First-principles data

PET-OMAD-S (machine-learned potential) run on Ga4AlN5 (R3m) finished: volume = 11.2 Å³ per atom
r2SCAN meta-GGA run on In2B3P4As (R3m, No. 160) finished: volume = 17.2 Å³ per atom
PET-OMat-S (machine-learned potential) run on Zn7S3Te4 (Imm2) finished: volume = 25.3 Å³ per atom
PET-OMAD-S (machine-learned potential) run on MgY4Zn2Al (R-3m, No. 166) finished: volume = 23.2 Å³ per atom
DFT (PBEsol) run on Ta3RuN4 (P-6m2) finished: volume = 10.6 Å³ per atom
HSE06 hybrid DFT run on GeSn4SeTe4 (I4mm, No. 107) finished: volume = 30.5 Å³ per atom
TM run on Ga3Al2As4Sb (R3m, No. 160) (remark: doubtful: the cell isn't fully relaxed) finished: volume = 23.7 Å³ per atom
optB88-vdW run on rhombohedral Sb2Te3 (R-3m), -1.6% uniaxial strain along [1-100] finished: volume = 33.4 Å³ per atom [measured: unstrained Sb2Te3 (R-3m): volume = 31.24 Å³/atom (diffraction)]
r2SCAN+SOC run on CaZrPt2Sn (I-4m2, No. 119) finished: volume = 22.0 Å³ per atom
r2SCAN+D3(BJ)-ATM+SOC run on NaMgPO4 (I-4, No. 82), at 20 GPa finished: volume = 10.8 Å³ per atom [measured: NaMgPO4 (P212121) at ambient pressure: volume = 10.93 Å³/atom (diffraction)]
DFT (PBEsol) run on 4H-SiC, -1.2% biaxial strain in the (0001) plane finished: volume = 10.1 Å³ per atom [measured: unstrained SiC (R3m): volume = 10.33 Å³/atom (diffraction)]
SevenNet-0 (machine-learned potential) run on CoAgTe4 (P2/m, No. 10) finished: volume = 26.8 Å³ per atom